Calculated properties

Crystal & Symmetry & System & Theory & Remark & Result & experimental value \\
\hline
YLuNi2Sb2 & P-4m2 & - & PET-OMat-S (machine-learned potential) & - & Γ-point frequency of the computational cell's topmost phonon branch 205.7 1/cm; ΔE$_{mix}$ vs. F-43m LuNiSb and F-43m YNiSb 1.777 meV/atom & - \\
hexagonal ZnS(11-20) surface & - & 3.8 Å slab & DFT-PBE & - & ionisation energy 6.31 eV & ZnS (phase not stated): ionisation energy 7.6 eV \\
scheelite-type HfGeO$_{4}$(001) surface & - & 10.6 Å slab & HSE06@PBE & - & ionisation energy 8.88 eV & - \\
Si5C3Ge2 & Cm & - & DFT-PBE & - & electronic density of states near the Fermi level (within about 0.4 eV) 0.203 states/eV per atom & - \\
ZrBr & R-3m & sheet, 2 layers & DFT (r2SCAN) & doubtful & work function φ 3.41 eV & - \\
Ti$_{2}$Ag & I4/mmm & gold at the silver position, 1-in-9 replacement & DFT-PBE & doubtful: it includes the strain energy of another functional's geometry & substitutional energy -0.91 eV & - \\
SnSi$_{2}$Ge$_{3}$ & P3m1 & antimony at the germanium position (next to 3 Si and 1 Sn), doped with 8.33% antimony & DFT-PBE & - & electronic density of states near the Fermi level (within about 0.4 eV) 0.162 states/eV per atom & - \\
epsilon-GaTe & P-6m2 & Pb substituting for Ga (site 1 of 2), 1 in 16 & DFT (LDA) & doubtful: it includes the strain energy of another functional's geometry & substitutional energy 1.34 eV & - \\
zinc-blende GaAs & F-43m & - & PET-OMAD-S (machine-learned potential) & - & polycrystalline shear modulus in the Voigt-Reuss-Hill approximation 37.47 GPa; VRH Young's modulus 93.97 GPa; elastic constant C$_{11}$ 96.98 GPa; elastic constant C$_{12}$ 46.94 GPa; elastic constant C$_{44}$ 49.12 GPa & shear modulus 46.6 GPa, Young's modulus 120 GPa (zincblende), C11 118.8 GPa (zinc blende), C12 53.72 GPa (single crystal, 300 K), C44 59.4 GPa (at room temperature, on a single crystal) \\
HfZr3S8 & P-3m1 & sheet, 2 layers & HSE06@PBE & - & calculated band gap 1.99 eV & - \\
ZnSiN2 & P3m1 & (11-20) surface, 9.2 Å film & PET-MAD-S 1.6 (machine-learned potential) & - & surface energy 1.16 J m⁻² & - \\
LaFe$_{2}$Si$_{2}$ & I4/mmm & - & DFT-PBE & - & ΔH$_{f}$ -0.60 eV atom⁻¹ & - \\
AlBP$_{2}$(100) surface & C2/m & 17.7 Å slab & DFT (r2SCAN) & - & electronic density of states near the Fermi level (within about 0.2 eV) 0.180 states/eV per atom & - \\
rock-salt YP & Fm-3m & - & revPBE & - & calculated band gap 0.00 eV & band gap 1.0 eV \\
HfTa$_{2}$Nb$_{2}$C$_{5}$ & Cm & neutral carbon vacancy (site 1 of 5), 30-atom cell, μ$_{i}$ = μ$_{i}$(pure element) & DFT-PBEsol & - & formation energy 0.56 eV & - \\
TaWS$_{4}$ & Cm & isolated sheet, number of layers: 1 & optB88-vdW & - & cleavage energy E$_{cl}$ 0.48 J m⁻² & - \\